1. PbB2GeO6 (space group R-3): rVV10 computed Eg (direct) 4.033 eV
2. GaSbSeTe2, 2D sheet: HSE computed Eg (direct) 1.198 eV
3. HgZnMg2STe3 (space group Pmm2), +1% biaxial strain parallel to (001): r²SCAN computed Eg (direct) 1.109 eV
4. Zn3HgS3Se (space group P3m1), +3% strain along the [1-100] axis, no transverse cell relaxation: optB88-vdW computed Eg (direct) 0.893 eV
5. GeSiO4 (space group Cc), +1.6% biaxial strain parallel to (001): r²SCAN computed Eg (direct) 4.729 eV
6. BAlN2 (space group P-4m2): HSE03 computed Eg (direct) 4.145 eV
7. AlB5N6 (space group P-6m2): LDA computed Eg (direct) 2.576 eV
8. GeSi9 (space group Imm2): PBE0@PBE computed Eg (direct) 1.974 eV
9. zinc blende AlN, +0.8% biaxial strain parallel to (001): HSE computed Eg (direct) 5.382 eV [observed: AlN (F-43m): smallest direct gap = 5.93 eV (film, spectroscopic ellipsometry)]
10. Ge4SSeTe2 (space group Pm), -0.8% biaxial strain parallel to (001): HSE computed Eg (direct) 1.061 eV
11. Zn4S2SeTe (space group P3m1): HSE computed Eg (direct) 1.304 eV
12. tetragonal TiCaO3 perovskite, uniaxial strain ∥ [110]: -1%: r²SCAN computed Eg (direct) 2.776 eV [observed: unstrained TiCaO3 (orthorhombic perovskite, Pnma): smallest direct gap = 3.5 eV (Gamma-Gamma, approximate)]
13. SnHfPb2O6 (space group Pmm2), +2% biaxial strain parallel to (010): PW91 computed Eg (direct) 2.750 eV
14. HfSSe (space group P3m1), -3.6% biaxial strain parallel to (0001): HSE (remark: doubtful: the step to a band edge, which was taken from another method's bands, may not hold here) computed Eg (direct) 1.813 eV
15. Cs2PbSnBr6 (space group Fm-3m), -0.8% uniaxial strain along [001]: revTPSS computed Eg (direct) 1.088 eV
16. W4S5Se3 (space group P3m1), -3% biaxial strain in the (0001) plane: GFN1-xTB (tight binding) computed Eg (direct) 1.800 eV